Computed values

At the GFN1-xTB (tight binding) level, alpha-Ga2O3 (R-3c) (-1% biaxial strain in the (0001) plane) (remark: without LO-TO splitting) shows a highest zone-center phonon of 545 cm⁻¹. In experiments on Ga2O3 (corundum, R-3c), the highest zone-centre phonon is 686.7 cm⁻¹ (film, Raman scattering).
At the PBE+D3 level, InGaNSb (Pmn2₁, No. 31) shows a density of states within about 0.2 eV of the Fermi level of 0.267 states/eV per atom.
According to r²SCAN+D3(BJ), Be₂AsI (P3m1, No. 156) has a bulk modulus of 36 GPa.
At the PBEsol level, SrC2N2Se2 (C2/c) shows a density of 3.507 g/cm³, a mean distance to the nearest neighbour of 1.567 Å, a lattice constant a of 10.41 Å, a lattice constant b of 6.676 Å, a lattice constant c of 8.114 Å and a β of the conventional cell of 90.23 °.
At the revPBE level, C14 CaMg₂ shows a density of states within about 0.4 eV of the Fermi level of 0.670 states/eV per atom.
At the PBEsol level, Co₄PtGe (P6̄m2, No. 187) (keeping the Co₄NiGe lattice) shows a calculated band gap of 0.0 eV.
At the LDA level, a sheet of SnSSe (+3% biaxial strain in its plane) (remark: doubtful) shows an electron affinity of 5.7 eV.
According to PBEsol, ordered Hf₀.₂₅Ti₀.₇₅Si (Pmmm, No. 47) (+0.5% biaxial strain parallel to (010)) (remark: doubtful) has an energy relative to the unstrained cell of 0.581 meV/atom.
At the PBE level, rock-salt KF (+2.4% biaxial strain parallel to (111)) (remark: without LO-TO splitting) shows a highest zone-center phonon of 155 cm⁻¹. In experiments on unstrained KF (Fm-3m), the highest zone-centre phonon is 185.8 cm⁻¹.
At the PET-MAD-S 1.6 (machine-learned potential) level, InNaO (P4/mmm) (+2.25% biaxial strain in the (110) plane) shows a volume of 17 Å³ per atom.
According to PBE, MgS (F4̄3m, No. 216) has a bulk modulus of 56 GPa. As measured, MgS (Fm-3m) has a bulk modulus of 78.9 GPa.
At the revPBE level, a nanosheet of NiOCl shows a density of states within about 0.2 eV of the Fermi level of 0.743 states/eV per atom.
At the PBEsol level, ordered Sc₀.₇₅Ga₀.₂₅N (R3̄m, No. 166) (-1.2% biaxial strain parallel to (0001)) shows a strain normal to the (0001) plane of 0.570 %.
According to PBEsol, LaTiO₃ (P3m1, No. 156) has a formation energy of -3.0 eV per atom.
According to PBEsol, LaSO (Cmce, No. 64) (ε_[100] = -0.75%, uniaxial) has a lattice constant a of 13.06 Å, a lattice constant b of 5.881 Å, a lattice constant c of 5.876 Å, a density of 5.503 g/cm³, a mean distance to the nearest neighbour of 2.281 Å and a shortest distance from La to its first shell of neighbours of 2.367 Å. Measurements on LaSO (Cmce) find a = 13.215, b = 5.943, c = 5.938 Å (diffraction, on the paper's own axes).
According to PBEsol+D3, defect chalcopyrite CdGa₂Se₄ (-1.5% biaxial strain parallel to (001)) has a calculated smallest direct gap of 1.245 eV. Measurements on unstrained CdGa2Se4 (I-4) find a smallest direct gap of 2.5 eV (direct, photoconductivity).
According to WC, ordered Cd₀.₅Zn₀.₅Te (P3m1, No. 156) ((0001) plane strained biaxially by +2%, remaining dimensions unchanged) has a calculated smallest direct gap of 0.519 eV.
At the SevenNet-l3i5 (machine-learned potential) level, NiCdZn₂O₄ (Cm, No. 8) shows a lowest optical phonon at the zone centre (negative if imaginary) of 58.05 cm⁻¹.
According to PBEsol, Mg₃PAs (Pmm2, No. 25) (+1.5% biaxial strain parallel to (010)) (remark: without LO-TO splitting) has a highest zone-center phonon of 355 cm⁻¹.
According to LDA, YSiGeNbS₈ (I4̄m2, No. 119) (-2% biaxial strain parallel to (001)) has a strain normal to the (001) plane of 1.101 %.
According to PBE, Sn₃Se₂Te (Immm, No. 71) (keeping the Pb₃Se₂Te lattice) has a mean distance to the nearest neighbour of 3.112 Å and a mean distance from the Sn site to its 6 nearest neighbours of 3.165 Å.
According to r²SCAN+rVV10, AuCu₅Sn₆ (P3̄m1, No. 164) (under 8 GPa) has a calculated band gap of 0.0 eV.
According to PET-OMat-S (machine-learned potential), rock-salt ScN (+1.5% biaxial strain parallel to (001)) (remark: without LO-TO splitting) has a highest zone-center phonon of 310 cm⁻¹. When ScN (Fm-3m) is measured, the highest zone-centre phonon is 340.7 cm⁻¹ (film, spectroscopic ellipsometry).
According to PBEsol, Rb2PtCl4 (P4/mmm) (remark: doubtful) has a lattice constant a of 7.153 Å.
At the PBE level, a nanosheet of Bi₂STe₂ (remark: doubtful) shows an ionization energy of 6.2 eV.
At the r2SCAN level, Li₂AgBi (F4̄3m, No. 216) (ε_[001] = +1%, uniaxial) shows a density of states within about 0.2 eV of the Fermi level of 0.020 states/eV per atom, an energy relative to the unstrained cell of 0.052 meV/atom and a uniaxial stress, positive in tension of 0.109 GPa.
At the PBEsol level, MoFeAl (I4mm, No. 107) shows a density of states within about 0.2 eV of the Fermi level of 0.734 states/eV per atom and a mean Fermi velocity of 2.906 10⁵ m/s.
According to PBE+D3(BJ), Tl₂Ga₂SSe₃ (P3m1, No. 156) has a density of 6.324 g/cm³, a mean distance to the nearest neighbour of 2.573 Å, a lattice constant a of 3.907 Å, a lattice constant c of 16.23 Å and a mean distance from the Tl site to its 4 nearest neighbours of 2.640 Å.
According to RPBE, NbWTa₂S₃Te₃Se₂ (P3m1, No. 156) (-3% biaxial strain parallel to (0001)) (remark: doubtful: it includes the strain energy of another functional's geometry) has an energy relative to the unstrained cell of 32.55 meV/atom.
According to LDA, CaPbNb₂O₆ (P4/mmm, No. 123) has a density of states within about 0.2 eV of the Fermi level of 0.324 states/eV per atom.
At the MACE-MPA-0 (machine-learned potential) level, Ag₂Te (Cmce, No. 64) shows a volume of 25 Å³ per atom. Experiment gives Ag2Te (P21/c) a volume of 22.58 Å³/atom (295 K, diffraction).
According to PBEsol, tetragonal Ta₅Si₃ (-1% biaxial strain parallel to (110)) has a volume of 15 Å³ per atom. In the lab, unstrained Ta5Si3 (I4/mcm) shows a volume of 15.44 Å³/atom (diffraction).